Formula  Space group  Case  Theory  Remark  Highest-frequency Γ mode without LO–TO splitting [1/cm]  expt.
wurtzite GaN  P63mc  +2.25% shear strain between [1-100] and [11-20]  r²SCAN  without LO-TO splitting  697  unstrained GaN (P63mc): highest zone-centre phonon 692 cm⁻¹ (300 K, inelastic x-ray scattering)
KBiF6  P312  -  PBEsol  without LO-TO splitting  541  -